PBEsol gives AlB2N3 [C2/m, no. 12] (at 0.5 gigapascals) a theoretical band-gap energy of 2.90 eV. HSE06@PBE predicts that Cs2PbSnI6 [P4/mmm, no. 123] has a theoretical band-gap energy of 1.33 eV. Experimentally, Cs2PbSnI6 (alloy, Pnma) has a band gap of 1.35 eV (film, optical absorption onset). PET-OMat-S (machine-learned potential) predicts that Zr2CSn MAX phase [P63/mmc] (+1.5% biaxial strain in the (0001) plane, other dimensions held) has an E_strain of 7.331 meV/atom and a mean biaxial stress (tension positive) of 4.159 GPa. PET-OMat-S (machine-learned potential) predicts that InGaAl2O6 [R3, no. 146] (+0.8% (0001) biaxial strain) has an E_strain of 1.768 meV/atom and a mean biaxial stress (tension positive) of 3.460 GPa. r²SCAN+rVV10 gives TiTaAl2 [Pmmm, no. 47] (at 1.5 gigapascals) a density of states within about 0.2 eV of the Fermi energy of 0.551 states/eV per atom and an average Fermi velocity of 4.692 10⁵ m/s. GFN1-xTB (tight binding) gives SnSi3C4 [Amm2] (remark: without LO-TO splitting) a maximum zone-center phonon frequency (no LO-TO splitting) of 812 1/cm. PBE0 predicts that TiSiC2 [P63mc] (+3% uniaxial strain along [0001]) has a theoretical direct gap Eg,dir of 2.674 eV. PBE predicts that Au2P3 [C2/m, no. 12] (at 1.5 gigapascals) has an atomic volume of 19.2 Å^3/atom. Experimentally, Au2P3 (C2/m) at ambient pressure has a volume of 18.77 Å³/atom (diffraction). PBEsol predicts that simple cubic arsenic (remark: doubtful) has an average Fermi velocity of 15.79 10⁵ m/s. PBE gives a 2D sheet of BiSbIBr5 (ε_biax = +0.75% in plane) an average nearest-neighbor distance of 2.879 Å, a distance between the outermost atomic planes of 3.538 Å, a shortest Sb–neighbor distance in the first coordination shell of 2.818 Å and a first-shell Sb bond distance (max.) of 3.053 Å. r²SCAN+D3(BJ) predicts that Zr3TaSe8 [P2/m, no. 10] (remark: doubtful: the average over energy may be far from the value at the Fermi level itself, and can even change the other way) has a density of states within about 0.4 eV of the Fermi energy of 0.268 states/eV per atom. rev-vdW-DF2 gives HfMoSe2Te2 [P-6m2, no. 187] an atomic volume of 24.9 Å^3/atom.